Simulation summary

LiAuTaCl6 in R3 was studied in rev-vdW-DF2, where its lattice constant a equals 6.422 Å, its lattice constant c equals 17.42 Å, its density equals 4.784 g/cm³, its mean distance to the nearest neighbour equals 2.428 Å, its shortest distance from Cl to its first shell of neighbours equals 2.379 Å and its longest distance from Cl to its first shell of neighbours equals 2.635 Å.

Within WC, GaScN2 in P3m1 is found to have a hole mass (harmonic mean over directions) of 2.526 m_e.

As measured, ZrN (Fm-3m) has a shear modulus of 153 GPa (rock salt, average shear modulus), a Young's modulus of 510 GPa (fcc), a C11 of 471 GPa (rock salt) and a C12 of 88 GPa (rock salt). Within r2SCAN+rVV10, B1 ZrN is found to have a density of states within about 0.2 eV of the Fermi level of 0.321 states/eV per atom, a mean Fermi velocity of 10.56 10⁵ m/s, a shear modulus (Hill average) of 158.7 GPa, a Young's modulus (Hill average) of 397.9 GPa, an elastic constant C11 of 572.3 GPa and an elastic constant C12 of 117.4 GPa.

Experimentally, unstrained TiO2 (anatase, I41/amd) has an electron mass of 1 m_e (smallest effective mass, slightly oxygen-deficient). Within AM05, TiO2(B) in C2/m (+1.6% biaxial strain parallel to (001)) is found to have a mean electron mass of 2.37 electron masses.

Within GGA-PBEsol, In2Cu3ScO6 in C2/m is found to have a mean electron mass of 0.60 electron masses.

SnSiO4 in C2221 was studied in GGA-PBE (remark: doubtful: it includes the strain energy of another functional's geometry), where its energy of formation equals -1.99 eV per atom.

Within r²SCAN, CaCdMg2S4 in Cm is found to have a calculated smallest direct gap of 3.192 eV.

Within GGA-PBEsol, θ-CuAl2 (at 9 GPa) is found to have a resistivity times mean free path, ρλ (along c) of 6.650 10⁻¹⁶ Ω m².

Within r²SCAN, SrCu2O2 in I41/amd is found to have a volume of 14.7 Å³ per atom.

Within GGA-PBE, CaPbF4 in R-3m is found to have a mean electron mass of 0.60 electron masses.

Within DFT-LDA, Sn5S3Se7 in P3m1 (ε_biax = +3% in the (0001) plane, all other strains zero) is found to have an energy relative to the unstrained cell of 19.06 meV/atom and a mean in-plane stress, positive in tension of 3.983 GPa.

Within GGA-PBE, ZrSi5N8 in I-4 (-0.8% uniaxial strain along [100]) is found to have an energy relative to the unstrained cell of -0.227 meV/atom and a uniaxial stress, positive in tension of 0.652 GPa.

MgSnH3 in Cmcm (at 8 GPa) was studied in RPBE, where its density of states within about 0.2 eV of the Fermi level equals 0.155 states/eV per atom.

Al4GaP5 in Imm2 was studied in PET-MAD-S 1.6+D3(BJ) (machine-learned potential) (remark: without LO-TO splitting), where its top optical phonon equals 459 cm⁻¹.

MnNbN in I-4m2 (at the lattice parameters of VMnN) was studied in r²SCAN, where its density of states within about 0.2 eV of the Fermi level equals 0.407 states/eV per atom, its spin polarisation near the Fermi level equals 23.19 % and its largest spin moment on one atom equals 2.317 μB.

Mo3NbAs4 in Pm (-1% biaxial strain parallel to (001)) was studied in PW91, where its density of states within about 0.2 eV of the Fermi level equals 0.582 states/eV per atom.

Within GGA-PBEsol, HfZr2O6 in P-3m1 is found to have a mean electron mass of 0.83 electron masses.

InLiO2 in P-6m2 was studied in GGA-PBE (remark: doubtful), where its static permittivity equals 12.9.

Experiment gives Ga2O3 (alpha (corundum, rhombohedral), R-3c) an electron mass of 0.297 m_e (film, in the basal plane, infrared ellipsometry). alpha-Ga2O3 was studied in GGA-PBEsol, where its mean electron mass equals 0.23 electron masses.

Within GGA-PBE, ZrFe2PbO6 in R3 (under uniaxial strain of +2% in the [0001] direction) is found to have a volume of 12.4 Å³ per atom.

When HgO (Pnma) is measured, the volume is 16.07 Å³/atom (diffraction). montroydite (HgO) was studied in MACE-MPA-0+D3(BJ) (machine-learned potential), where its volume equals 16.9 Å³ per atom.

WMoScCsO8 in P3m1 was studied in CHGNet 0.3.0 (machine-learned potential), where its volume equals 21.5 Å³ per atom.

Within GGA-PBEsol, Ni3Ag3Sn2 in Pmm2 (+0.5% biaxial strain in the (010) plane) is found to have a lattice constant a of 4.455 Å, a lattice constant b of 5.636 Å, a lattice constant c of 4.873 Å, a density of 10.00 g/cm³, a mean distance to the nearest neighbour of 2.706 Å and a shortest distance from Ni to its first shell of neighbours of 2.635 Å.

Within GGA-PBE, AlNi2Ag in P3m1 (-3.6% biaxial strain parallel to (10-10)) is found to have a net moment of 0.08 μB per atom.